crystal & space group & case & measured & functional & remark & result \\
\hline
Ga$_3$AlPAs$_3$ & Cm & (010) biaxial strain, ε = +2.4% & - & SevenNet-l3i5+D3(BJ) (machine-learned potential) & - & volume 22.8 Å3/atom \\
magnesium zinc silicide (Mg$_2$ZnSi$_2$) & P2/c & - & - & GGA-PBEsol & - & average of the 9 shortest interatomic distances from the Si site 2.800 angstrom \\
TaMo$_3$S$_5$Te$_3$ & Pm & - & - & r2SCAN+D3(BJ) & - & density of states within about 0.4 eV of the Fermi energy 0.291 states/eV per atom \\
lead selenide (PbSe) & - & sheet & - & optB88-vdW & doubtful & valence band maximum below the vacuum level 6.58 eV \\
Sb2S3 & R-3m & - & - & PET-OMat-S+D3(BJ) (machine-learned potential) & - & C$_{44}$ 20.93 GPa \\
ScSbSeTe2 & - & sheet, +0.5% uniaxial strain along a shortest lattice vector & - & GGA-PBE & doubtful & electron affinity χ 4.99 eV \\
BaSrInTaO$_6$ & F-43m & - & - & GGA-PBE & - & ρ 7.087 g/cm3; mean nearest-neighbour (NN) spacing 2.205 angstrom; cell parameter a 8.330 angstrom; average of the 6 shortest interatomic distances from the In site 2.167 angstrom \\
strontium cobalt boride (SrCo$_4$B) & Pnma & - & - & GGA-PBE & - & E$_{form}$ 0.05 eV per atom \\
AlB2N3 & Amm2 & at 1 GPa & - & HSE06@PBE & - & calculated band-gap energy 3.78 eV \\
Ta$_4$CBr & P4mm & - & - & vdW-DF-cx & - & density of states within about 0.2 eV of the Fermi energy 0.748 states/eV per atom \\
barium zirconium lead oxide (Ba$_2$ZrPbO$_6$) & Fm-3m & - & - & GGA-PBE & - & ρ 7.055 g/cm3; mean nearest-neighbour (NN) spacing 2.293 angstrom; cell parameter a 8.572 angstrom; average of the 6 shortest interatomic distances from the Pb site 2.189 angstrom \\
Sn$_3$SiO$_8$ & Pmmm & in the Sn$_3$GeO$_8$ lattice & - & GGA-PBEsol & - & hole conductivity effective mass (directional harmonic mean) 1.769 m_0 \\
copper gallium oxide (CuGaO$_2$) & P3m1 & - & - & r2SCAN+D3(BJ) & doubtful: it includes the strain energy of another functional's geometry & E$_{form}$ -1.20 eV per atom \\
alpha-quartz SiO2 & P3221 & +2% biaxial strain in the (0001) plane, other dimensions held & unstrained SiO2 (P3221): highest zone-centre phonon 1157 cm⁻¹ (1.5 K, infrared reflectivity fit) & PET-OMAD-S (machine-learned potential) & without LO-TO splitting & top zone-centre optical mode 1129 cm-1 \\
PbB$_2$SnO$_6$ & R-3 & - & - & LAK & - & E$_{form}$ -2.28 eV per atom \\
SnGeSe$_2$ & R-3m & - & - & WC & - & volume 24.6 Å3/atom \\
tungsten molybdenum palladium silicide (WMoPdSi$_3$) & Amm2 & - & - & r²SCAN & - & density of states within about 0.2 eV of the Fermi energy 0.691 states/eV per atom \\
lithium cobalt fluoride (LiCoF$_4$) & P2$_1$/c & FM & - & HSEsol & - & net spin moment 0.67 μB per atom \\
tantalum tungsten arsenide (TaWAs$_2$) & Pmm2 & (100) biaxial strain, ε = -3.6% & - & r²SCAN & - & volume 16.1 Å3/atom \\
hafnium tin niobium oxide (Hf$_2$SnNbO$_8$) & Amm2 & - & - & PW91 & doubtful & density of states within about 0.4 eV of the Fermi energy 0.219 states/eV per atom \\
VSe & P63/mmc & - & - & GGA-PBE & not the ground state; doubtful & net spin moment 1.11 μB per atom \\
Zr$_2$PtAg intermetallic & P4/mmm & in the Zr$_2$PtCu lattice & - & PBEsol+SOC & - & calculated band-gap energy 0.00 eV \\
magnesium mercury zinc telluride (MgHgZn$_2$Te$_4$) & P-4m2 & - & - & r²SCAN & - & volume 31.5 Å3/atom \\
lanthanum potassium oxide (LaKO$_2$) & P6$_3$/mmc & - & - & SevenNet-0 (machine-learned potential) & - & E$_{form}$ -2.50 eV per atom \\
Sr2Ca2Bi2O & Imm2 & - & - & GGA-PBE & - & volume 29.9 Å3/atom \\
hexagonal close-packed Al & - & - & - & GGA-PBE & - & minimum optical phonon frequency ω$_{min}$ at the Γ point (imaginary modes negative) 140.7 cm-1 \\
W & - & - & - & TPSS & - & density of states within about 0.2 eV of the Fermi energy 0.451 states/eV per atom; Fermi velocity averaged over the Fermi surface 7.848 10⁵ m/s \\
Ca$_2$Co$_2$Ga intermetallic & C2/c & - & - & GGA-PBE & - & E$_{form}$ -0.11 eV per atom \\
PbTi$_2$GeO$_6$ & P4mm & - & - & LAK & - & volume 13.8 Å3/atom \\
Sc2Au2O3Se3 & C2 & +0.5% uniaxial strain along [100] & - & GGA-PBEsol & - & cell parameter a 12.15 angstrom; lattice parameter b 3.945 angstrom; c 8.924 angstrom; ρ 7.257 g/cm3; mean nearest-neighbour (NN) spacing 2.133 angstrom; minimum distance from Sc to its nearest neighbors 1.946 angstrom \\
Ge$_2$STe & R3m & (10-10) biaxial strain, ε = +0.5% & - & GGA-PBEsol & - & c 19.80 angstrom; ρ 5.613 g/cm3; mean nearest-neighbour (NN) spacing 2.683 angstrom; minimum distance from Ge to its nearest neighbors 2.572 angstrom; maximum distance from Ge to its first-shell neighbors 2.888 angstrom; (10-10) out-of-plane strain -0.346 % \\
BaZnO2 & P3121 & - & - & HSE06 & - & calculated band-gap energy 3.98 eV \\